First-principles data

## Cu16 Li1 O32 Y7 [P2]
HSE06 results
theoretical band gap: 1.3 eV

## Ba3LaPd4 [P21/m]
r²SCAN results
theoretical band gap: 0.0 eV

## B3 aluminium arsenide
r2SCANh results
theoretical band gap: 2.3 eV
measured: band gap 2.15 eV (zincblende, 300 K, indirect)

## Ag2 Ru1 Ti1 V4 [P4/nmm]
PBEsol results
theoretical band gap: 0.0 eV

## luzonite-type In₃GaAs₄ [P4̄3m]
HSE06+D3 results
theoretical band gap: 0.8 eV
measured: In3GaAs4 (alloy, F-43m): band gap 0.57 eV (13 K, photoluminescence)

## La2 O6 Sb1 Tl1 [P2₁/c]
r²SCAN results
theoretical band gap: 3.4 eV

## Lu2Fe3O7 [Pnnm]
HSE06 results
theoretical band gap: 0.8 eV

## B2 C2 Li1 [R3̄m]
optB88-vdW results
theoretical band gap: 0.0 eV